{"compound": "PdNi2Zn", "space_group": "P4/mmm", "system": "on the lattice of PdNi2Al", "method": "PBEsol+SOC", "N(E) within ~0.2 eV of EF [states/eV per atom]": 1.008, "largest on-site spin moment [μB]": 0.482, "largest absolute orbital contribution to an atom's magnetic moment [μB]": 0.034}
{"compound": "C6H18Cr2N12", "space_group": "R-3", "method": "r2SCAN+rVV10", "cell volume per atom [A^3/atom]": 10.0}
{"compound": "C12H10Cl2HgN2O4", "space_group": "P-1", "method": "r2SCAN+D3(BJ)", "cell volume per atom [A^3/atom]": 11.0, "measured": "volume 11.63 Å³/atom (298 K, diffraction)"}
{"compound": "RuCo4Al5 intermetallic", "space_group": "P4/mmm", "method": "HSE", "remark": "without LO-TO splitting", "highest-frequency Γ mode without LO–TO splitting [1/cm]": 453}
{"compound": "gold aluminum carbide Au2Al2C3", "space_group": "R3m", "system": "P = 3 GPa", "method": "r²SCAN", "unit-cell parameter a [Å]": 3.372, "cell parameter along the c axis [Å]": 27.94, "theoretical density [g/cm3]": 8.761, "mean nearest-neighbour (NN) spacing [Å]": 1.994, "shortest Al–X distance (X in the first shell) [Å]": 1.953, "longest Al bond length in the first coordination shell [Å]": 2.101}
{"compound": "Ag12Al5Zn intermetallic", "space_group": "P-62m", "method": "GGA-PBEsol", "heat of formation [eV per atom]": -0.12}
{"compound": "cesium manganese chloride Cs2MnCl4", "space_group": "I4/mmm", "method": "r2SCAN+rVV10", "remark": "not the ground state", "orientationally averaged effective hole mass (harmonic average) [m_e]": 0.639, "largest on-site spin moment [μB]": 4.579, "measured": "ordered moment 4.9 μB (α (low-temperature, K2NiF4 type), for Mn, 4.2 K, neutron diffraction)"}
{"compound": "calcium cadmium selenide CaCd5Se6", "space_group": "C2/m", "method": "r²SCAN", "theoretical density [g/cm3]": 6.312, "mean nearest-neighbour (NN) spacing [Å]": 2.812, "unit-cell parameter a [Å]": 7.020, "unit-cell parameter b [Å]": 12.17, "cell parameter along the c axis [Å]": 7.022, "cell angle beta (conventional cell) [degrees]": 109.3}
{"compound": "Sc2HfZr2Co2", "space_group": "P1", "system": "+2% uniaxial strain along [100]", "method": "r²SCAN", "unit-cell parameter a [Å]": 5.897, "unit-cell parameter b [Å]": 6.579, "cell parameter along the c axis [Å]": 7.868, "theoretical density [g/cm3]": 6.906, "mean nearest-neighbour (NN) spacing [Å]": 2.582, "shortest Zr–X distance (X in the first shell) [Å]": 2.520}
{"compound": "Mo3Mg intermetallic", "space_group": "Pm-3n", "method": "HISS", "cell volume per atom [A^3/atom]": 15.4}
{"compound": "barium calcium sulfide Ba3CaS4", "space_group": "Pm-3m", "method": "SevenNet-l3i5 (machine-learned potential)", "cell volume per atom [A^3/atom]": 31.6}
{"compound": "1T-PdSe2", "system": "[0001] axis strained uniaxially by -2.4%", "method": "r²SCAN", "unit-cell parameter a [Å]": 3.774, "cell parameter along the c axis [Å]": 4.911, "theoretical density [g/cm3]": 7.245, "mean nearest-neighbour (NN) spacing [Å]": 2.529, "shortest Se–X distance (X in the first shell) [Å]": 2.529, "longest Se bond length in the first coordination shell [Å]": 2.529, "measured": "unstrained PdSe2 (distorted pyrite-type orthorhombic, Pbca): density 6.77 g/cm³"}
{"compound": "C3H9In", "space_group": "P4_2/n", "system": "P = 3 GPa", "method": "PET-OMat-S+D3(BJ) (machine-learned potential)", "remark": "without LO-TO splitting", "highest-frequency Γ mode without LO–TO splitting [1/cm]": 3139}
{"compound": "Ga4NPAs2", "space_group": "I-42m", "method": "r²SCAN", "theoretical density [g/cm3]": 5.221, "mean nearest-neighbour (NN) spacing [Å]": 2.267, "unit-cell parameter a [Å]": 5.349, "cell parameter along the c axis [Å]": 21.06}
{"compound": "Ga2AsSb", "space_group": "Aem2", "method": "BEEF-vdW", "remark": "doubtful: it includes the strain energy of another functional's geometry", "heat of formation [eV per atom]": -0.23}
{"compound": "Cs2NbCl4I2", "space_group": "I4/mmm", "method": "r²SCAN", "N(E) within ~0.2 eV of EF [states/eV per atom]": 1.104}